PW91 run on B3 beryllium telluride, -2% uniaxial deformation along [111] finished: harmonic average of the effective mass of holes over crystal directions = 0.290 m_e, E_strained − E_unstrained = 3.374 meV per atom, uniaxial stress (tension positive) = -2.356 GPa
r2SCAN run on zinc-blende boron phosphide, biaxial ε∥ = +1.5%, (110) plane finished: average volume per atom = 12.0 Å³ per atom; vs experiment: unstrained BP (F-43m): volume 11.77 Å³/atom (diffraction)
r2SCAN run on B2NP (P3m1), at a pressure of 4.5 GPa finished: average volume per atom = 8.6 Å³ per atom
r2SCAN run on cubic gallium phosphide, biaxial ε∥ = -1.6%, (001) plane finished: theoretical minimum vertical band gap = 2.434 eV; vs experiment: unstrained GaP (zincblende, F-43m): smallest direct gap 2.78 eV (300 K, at zone centre)
LDA run on B2 YIn (Pm-3m) finished: average volume per atom = 24.5 Å³ per atom; vs experiment: volume 27.65 Å³/atom (diffraction)
RPBE run on antifluorite potassium selenide finished: theoretical minimum vertical band gap = 2.691 eV
r2SCAN run on AgRhO2 (R-3m) (remark: doubtful) finished: formation enthalpy = -0.62 eV atom⁻¹
PET-OMAD-S (machine-learned potential) run on D022 TaNi3 (I4/mmm) finished: elastic stiffness coefficient c44 = 131.6 GPa, ν_VRH = 0.295, vL (polycrystal) = 5.428 km/s, transverse sound velocity vt of the polycrystalline aggregate = 2.929 km/s, Debye temperature ΘD from the average sound velocity = 426.4 K